{"compound": "YNiSn", "space_group": "P-62m", "method": "PET-OMat-S (machine-learned potential)", "G_VRH [GPa]": 46.90, "isotropic Young's modulus in the Voigt–Reuss–Hill (VRH) scheme [GPa]": 120.4, "C11 [GPa]": 155.0, "C12 [GPa]": 46.02, "C13 [GPa]": 78.61, "C33 [GPa]": 116.7}
{"compound": "wurtzite cadmium selenide", "space_group": "P63mc", "method": "PBEsol", "G_VRH [GPa]": 14.89, "isotropic Young's modulus in the Voigt–Reuss–Hill (VRH) scheme [GPa]": 40.79, "C11 [GPa]": 73.30, "C12 [GPa]": 44.78, "C13 [GPa]": 37.94, "C33 [GPa]": 82.32, "observed": "shear modulus 15.29 GPa (polycrystal, 295 K, from pulse-echo speeds of sound), Young's modulus 50 GPa, C11 70.46 GPa (hexagonal, single crystal, 298 K), C12 46.1 GPa, C13 39.3 GPa (hexagonal, point group 6mm, single crystal), C33 83.55 GPa (hexagonal, single crystal, 298 K)"}
{"compound": "Pb7 S2 Se2 Te3", "space_group": "P-1", "method": "MACE-MPA-0 (machine-learned potential)", "G_VRH [GPa]": 20.62, "isotropic Young's modulus in the Voigt–Reuss–Hill (VRH) scheme [GPa]": 52.46, "ν (Hill average)": 0.272, "aggregate compressional wave velocity VP [km s⁻¹]": 2.924, "transverse elastic wave velocity in the polycrystal [km s⁻¹]": 1.636, "Debye temperature from elastic wave velocities [K]": 171.4}
{"compound": "B2 Nb2 Ti1", "space_group": "P4/mbm", "method": "MACE-MPA-0 (machine-learned potential)", "G_VRH [GPa]": 154.6, "isotropic Young's modulus in the Voigt–Reuss–Hill (VRH) scheme [GPa]": 385.2, "C11 [GPa]": 424.4, "C12 [GPa]": 153.2, "C13 [GPa]": 170.6, "C33 [GPa]": 438.5}
{"compound": "Rh3 Sr1 Zn2", "space_group": "P6/mmm", "method": "PET-OMat-S (machine-learned potential)", "G_VRH [GPa]": 53.10, "isotropic Young's modulus in the Voigt–Reuss–Hill (VRH) scheme [GPa]": 137.6, "C11 [GPa]": 174.1, "C12 [GPa]": 83.73, "C13 [GPa]": 67.25, "C33 [GPa]": 225.3}
{"compound": "As1 Mo1 Ni1", "space_group": "P-62m", "method": "PET-OMat-S (machine-learned potential)", "G_VRH [GPa]": 73.00, "isotropic Young's modulus in the Voigt–Reuss–Hill (VRH) scheme [GPa]": 194.7, "C11 [GPa]": 288.8, "C12 [GPa]": 144.5, "C13 [GPa]": 153.2, "C33 [GPa]": 271.3}
{"compound": "Al4 Ni1 Si2 Y2", "space_group": "I4/mmm", "method": "PBEsol", "G_VRH [GPa]": 70.51, "isotropic Young's modulus in the Voigt–Reuss–Hill (VRH) scheme [GPa]": 171.7, "C11 [GPa]": 193.2, "C12 [GPa]": 55.86, "C13 [GPa]": 47.47, "C33 [GPa]": 225.5}
{"compound": "Al1 Co1 O4", "space_group": "Cmmm", "method": "MACE-MPA-0 (machine-learned potential)", "G_VRH [GPa]": 63.72, "isotropic Young's modulus in the Voigt–Reuss–Hill (VRH) scheme [GPa]": 167.4, "ν (Hill average)": 0.313, "aggregate compressional wave velocity VP [km s⁻¹]": 7.201, "transverse elastic wave velocity in the polycrystal [km s⁻¹]": 3.754, "Debye temperature from elastic wave velocities [K]": 597.4}
{"compound": "ordered In0.5Ga0.5NbO4", "space_group": "P2", "method": "PBEsol", "G_VRH [GPa]": 68.21, "isotropic Young's modulus in the Voigt–Reuss–Hill (VRH) scheme [GPa]": 182.6, "highest phonon frequency at q = 0 for the cell used in the calculation [cm^-1]": 796.5, "ΔE_mix vs. P2/c InNbO4 and P2/c GaNbO4 [meV per atom]": 13.28, "ν (Hill average)": 0.339, "aggregate compressional wave velocity VP [km s⁻¹]": 6.779}
{"compound": "Al2 Co1 Ir2 Pt1", "space_group": "I4/mmm", "method": "PET-OMat-S (machine-learned potential)", "G_VRH [GPa]": 71.65, "isotropic Young's modulus in the Voigt–Reuss–Hill (VRH) scheme [GPa]": 193.0, "highest phonon frequency at q = 0 for the cell used in the calculation [cm^-1]": 356.8, "ΔE_mix vs. P4/mmm Ir2PtAl3 and P4/mmm Ir2PtCo3 [meV per atom]": 33.63, "ν (Hill average)": 0.346, "aggregate compressional wave velocity VP [km s⁻¹]": 4.683}
{"compound": "W3Ta2MoAl2", "space_group": "Pm", "method": "PET-OMAD-S (machine-learned potential)", "G_VRH [GPa]": 106.4, "isotropic Young's modulus in the Voigt–Reuss–Hill (VRH) scheme [GPa]": 274.2, "highest phonon frequency at q = 0 for the cell used in the calculation [cm^-1]": 332.6, "ΔE_mix vs. Pmm2 W3Mo3Al2 and Pmm2 W3Ta3Al2 [meV per atom]": -13.10, "ν (Hill average)": 0.288, "aggregate compressional wave velocity VP [km s⁻¹]": 5.046}
{"compound": "Ca2 In1 Pd4 Sn1", "space_group": "P-3m1", "method": "SevenNet-l3i5 (machine-learned potential)", "G_VRH [GPa]": 25.07, "isotropic Young's modulus in the Voigt–Reuss–Hill (VRH) scheme [GPa]": 66.91, "C11 [GPa]": 122.2, "C12 [GPa]": 73.57, "C13 [GPa]": 41.60, "C33 [GPa]": 78.64}